BaAg2GeSSe3 in P1, -1% uniaxial strain along [100]; DFT-HSE06; mean atomic volume 26 A^3/atom
monoclinic Rb2K2NaF5 in C2/m; DFT-r2SCAN; mean atomic volume 19 A^3/atom
MgYScHfO6 in R3, -1.2% biaxial strain in the (0001) plane; DFT-r2SCAN; mean atomic volume 12 A^3/atom
tetragonal Al4NiSi in P4/mmm; LAK; mean atomic volume 16 A^3/atom
monoclinic AlAgRbF6 in C2; DFT-PBEsol; mean atomic volume 17 A^3/atom
cubic VFe in Pm-3m, -1% equibiaxial strain in (001); rSCAN (remark: doubtful); mean atomic volume 12 A^3/atom [observed: unstrained VFe (Pm-3m): volume = 12.32 Å³/atom (diffraction)]
tetragonal GaInB2N4 in I-42m, 4.5 GPa; DFT-PBEsol; mean atomic volume 9 A^3/atom
monoclinic Cd5S4Se in Cm; DFT-r2SCAN; mean atomic volume 26 A^3/atom
tetragonal AlP in P42/mnm, -1.5% equibiaxial strain in (100); DFT-PBEsol; mean atomic volume 21 A^3/atom
cubic ZnRh2Hf in Fm-3m; DFT-PBEsol; mean atomic volume 15 A^3/atom
monoclinic BaLi2I4 in C2/m; LC-ωPBE; mean atomic volume 42 A^3/atom
tetragonal Ag2RuSc3 in P4/mmm, -1% axial strain in the [001] direction; LAK; mean atomic volume 20 A^3/atom